compound & symmetry & case & functional & remark & result & measured \\
\hline
HfZrO$_{4}$ & P$\bar{4}$m2 & under biaxial strain of +2.4% in the (001) plane & DFT-PBEsol & - & volume per atom 11 Å^3/atom & - \\
TiNb2Mo3N6 & P3m1 & - & DFT-PBEsol & - & volume per atom 10 Å^3/atom & - \\
tetragonal Ruddlesden–Popper La$_{4}$Ni$_{3}$O$_{10}$ & - & under biaxial strain of +1.6% in the (001) plane & DFT-PBEsol & doubtful & spin polarization ratio near the Fermi energy -14.96 %; maximum local spin moment 0.319 Bohr magnetons & - \\
YInGa$_{6}$N$_{8}$ & C2/m & - & DFT-PBEsol & - & volume per atom 11 Å^3/atom & - \\
BiCl$_{3}$ & - & freestanding sheet & DFT-PBEsol & - & ionization energy 7.7 eV & - \\
ScNbMo2 & P2/m & - & DFT (r2SCAN) & - & volume per atom 17 Å^3/atom & - \\
PbCdSeTe & Amm2 & under 8 GPa pressure & DFT-PBEsol & - & density of electronic states g(E) within roughly 0.2 eV on either side of the Fermi level 0.136 states/eV per atom & - \\
BaSrZr$_{2}$O$_{6}$ & Cmcm & under biaxial strain of -0.8% in the (001) plane & DFT-PBE & doubtful & hole conductivity effective mass (directional harmonic mean) 2.163 m_e & - \\
CuGaS$_{2}$ & Pmm2 & - & WC & - & volume per atom 19 Å^3/atom & CuGaS2 (I-42d): volume = 18.75 Å³/atom (diffraction) \\
Cd3Ga2O6 & R3m & - & SevenNet-0 (machine-learned potential) & - & volume per atom 14 Å^3/atom & - \\
YCuS$_{2}$O$_{8}$ & Amm2 & - & MACE-MPA-0 (machine-learned potential) & doubtful: it relaxed to a cell whose proportions differ from the given one's by over 8%; without LO-TO splitting & ω$_{max}$(Γ) 1137 cm-1 & - \\
cubic PbTiO$_{3}$ & Pm$\bar{3}$m & Pmmm initial structure & DFT (LDA) & - & relative energy vs. the P4mm polymorph 17.40 meV per atom & - \\